Simulation summary

Compound  Symmetry  System  Functional  Remark  Result  lab value
Ba2V3O9  P21  -  PBEsol+DMFT  -  largest lasting moment of a d shell in the paramagnet 0.995 μB; largest instantaneous moment of a d shell 1.578 μB  -
ZnAgCd₂Ba  I4mm  -  AM05  -  volume 25 Å³ per atom  -
MoNiO₃  R3̄  -2% biaxial strain parallel to (0001)  PET-OMat-S (machine-learned potential)  doubtful: it relaxed to a cell whose proportions differ from the given one's by over 8%  energy relative to the unstrained cell 6.747 meV/atom; mean in-plane stress, positive in tension -4.777 GPa  -
GaAu₂Mg₂  C2/m  -  r²SCAN  -  lattice constant a 8.980 Å; lattice constant b 5.608 Å; lattice constant c 4.261 Å; density 9.054 g/cm³; mean distance to the nearest neighbour 2.683 Å; mean distance from Au to its 10 nearest neighbours 2.817 Å  -
Pd₂HfMg  Cmmm  -  optB88-vdW  -  density of states within about 0.4 eV of the Fermi level 0.608 states/eV per atom  -
zinc-blende aluminium arsenide  F4̄3m  +1.5% [110] uniaxial strain  LAK  -  volume 24 Å³ per atom  unstrained AlAs (F-43m): volume = 22.67 Å³/atom (diffraction)
PtCuRh₄Sc₂B₂  I4/mmm  -  PET-MAD-S 1.6 (machine-learned potential)  -  formation energy -0.7 eV per atom  -
ZrTi3N2  Amm2  -  RPA@r²SCAN  -  formation energy -1.3 eV per atom  -
Ba2ZrTiO6  Fm-3m  -  HLE17  -  computed band gap 2.5 eV  Ba2ZrTiO6 (alloy, Pm-3m): band gap = 3.3 eV (diffuse reflectance)
PbCs₂Cl₅Br  I4mm  -  PBEsol+D3  -  computed band gap 0.9 eV  -
WNb₄C₂N₃  P6̄m2  -  HSE  -  volume 11 Å³ per atom  -
Al₂InScN₄  P4̄m2  -  HSE  -  computed band gap 3.1 eV  -
Mo₃TaS₄Se₄  P3m1  -  r²SCAN+D3(BJ)  -  density of states within about 0.4 eV of the Fermi level 0.190 states/eV per atom; shear modulus (Hill average) 35.44 GPa; Young's modulus (Hill average) 87.57 GPa; elastic constant C11 199.6 GPa; elastic constant C12 58.37 GPa; elastic constant C13 9.52 GPa  -
Cd₄S₃Te  Cm  -  GGA-PBEsol  -  hole mass (harmonic mean over directions) 0.218 m_e; shear modulus (Hill average) 15.63 GPa; Young's modulus (Hill average) 42.74 GPa; Poisson's ratio (Hill average) 0.367; longitudinal speed of sound in a polycrystal 3.780 km/s  -
SrMgAu2In2  P-3m1  -  PET-MAD-S 1.6 (machine-learned potential)  without LO-TO splitting  highest zone-center phonon frequency 194 cm⁻¹  -
VCo  Pm3̄m  -  DFT-LDA  -  formation energy 0.0 eV per atom  -